antifluorite lithium oxide (111), 10.5 Å film
functional: r²SCAN
calculated direct band gap: 3.441 eV

theta-aluminum oxide (001), 16.4 Å film
functional: GGA-PBEsol
calculated direct band gap: 2.846 eV
measured: bulk Al2O3 (α (corundum), R-3c): band gap = 9.0 eV (approximate value)

antimony triselenide (Sb$_2$Se$_3$) (space group Pnma, orthorhombic), two-dimensional crystal, 2 layers
functional: PBE0@PBE
calculated direct band gap: 1.972 eV
measured: bulk Sb2Se3 (orthorhombic, Pnma): smallest direct gap = 1.17 eV (298 K)

SnPbSTe (space group R3m, rhombohedral)
functional: r2SCAN+rVV10
calculated direct band gap: 0.235 eV

hafnium silicate (HfSiO$_4$) (space group Cmmm, orthorhombic)
functional: HSE06@PBE
calculated direct band gap: 3.737 eV

β-sodium disulfide (11$\bar{2}$0), 9.0 Å film
functional: HSE06@PBE
calculated direct band gap: 2.438 eV

rock-salt rubidium fluoride (001), 14.4 Å film
functional: HSE06@PBE
calculated direct band gap: 6.784 eV
measured: bulk RbF (Fm-3m): band gap = 10.3 eV

Be$_2$CaAs$_2$ (11$\bar{2}$0) (space group P$\bar{3}$m1, trigonal), 9.5 Å film
functional: HSE
calculated direct band gap: 2.078 eV

β-TaNO (space group P2$_1$/c, monoclinic)
functional: HSE06@PBE
calculated direct band gap: 3.517 eV
measured: smallest direct gap = 2.67 eV (powder, optical)

HfSi$_2$C$_3$ (110) (space group Cmc2$_1$, orthorhombic), 9.9 Å film
functional: HSEsol
calculated direct band gap: 1.407 eV

β-PtI2 (space group P21/c)
functional: HSE
calculated direct band gap: 1.890 eV

ZnHgF$_4$, (100)-oriented film, about 10 Å thick ({110} on the underlying tetragonal axes), with Cl for the outermost F
functional: HSE06@PBE
calculated direct band gap: 2.015 eV

InGaSe2 (space group R3m), sheet, 1 layer
functional: PBEsol+D3(BJ)
calculated direct band gap: 1.620 eV

β-gallium nitride (110), 9.6 Å film
functional: PBE0@PBE
calculated direct band gap: 3.514 eV
measured: bulk GaN (zincblende, F-43m): band gap = 3.23 eV (298 K)

Al$_5$PAs$_3$Sb (11$\bar{2}$0) (space group R3m, rhombohedral), 6.1 Å film
functional: DFT-LDA
remark: doubtful: the gap is so narrow that the bands may be crossed or inverted
calculated direct band gap: 0.109 eV

Zn$_5$S$_4$Se (11$\bar{2}$0) (space group R3m, rhombohedral), 7.7 Å film
functional: GGA-PBEsol
calculated direct band gap: 2.447 eV